crystal	space group	case	functional	remark	effective mass of electrons [m_e]	experimental value
Mg3TeSe2	Immm	-	WC	doubtful	0.25	-
LaLiCdAs2	P3m1	+0.75% biaxial strain in the (0001) plane	DFT (LDA)	doubtful: the result may owe much to the strain of another method's geometry	0.15	-
Pb3ZrTi2O9	P4/mmm	at 3 GPa	rSCAN	-	0.77	-
Sr2Sc2O5	P4/mmm	on the lattice of Sr2Lu2O5	DFT-HSE06	-	0.78	-
C7H4F2Se	P21/m	at 1 GPa	mBJ	-	1.35	-
Sc2BiSbS6	Cm	-	DFT (LDA)	-	0.73	-
GaTaO4	P1	-	DFT-PBEsol	-	1.42	-
Cd5Hg3S8	P3m1	-	MS1	-	0.09	-
NaBa2Sr2B3N6	Fmmm	-	LMBJ	-	0.63	-
Li2CdSiS2Se2	Pc	-	DFT-r2SCAN	-	0.24	-
Mg3WN4	I-42m	-	DFT-r2SCAN	-	0.70	-
SrMnWO6	P312	-	SCAN+rVV10	doubtful	7.25	-
Rb2CaMgSb2	P-4m2	-0.5% uniaxial strain along [001]	PBEsol+D3	-	0.15	-
wurtzite ZnSe	P63mc	-0.75% uniaxial strain along [1-100]	GLLB-SC	-	0.12	unstrained ZnSe (zincblende, F-43m): electron mass 0.14 m_e (300 K)
LiCa2AgCl6	R3	-1% biaxial strain in the (0001) plane	DFT-r2SCAN	-	0.53	-
cubic CdSe	F-43m	+0.75% uniaxial strain along [111]	DFT-r2SCAN	-	0.09	CdSe (F-43m): electron mass 0.119 m_e (film, doped, 10.5 nm, 4.2 K, cyclotron resonance)
rhombohedral KNbO3	R3m	+2.25% shear strain between [11-20] and [1-100]	DFT (LDA)	-	0.39	-
GaS	R-3m	at 1 GPa	rSCAN	-	0.49	-
Ti3Si2GeN8	Cm	at 10 GPa	DFT-r2SCAN	-	0.97	-
Mg2RuH6	Fm-3m	-	DFT-r2SCAN	-	0.71	-
C9H11ClN2O	P-1	at 1 GPa	optB88-vdW	doubtful	5.07	-
MoSe2	P-6m2	at 1.5 GPa	mTASK	doubtful	0.67	MoSe2 (P63/mmc): electron mass 0.8 m_e (monolayer)
Cs2KRhF6	Fm-3m	-	SG4	-	2.15	-
TeSO4	C2/c	at 4 GPa	r2SCAN+D3(BJ)	doubtful	1.18	-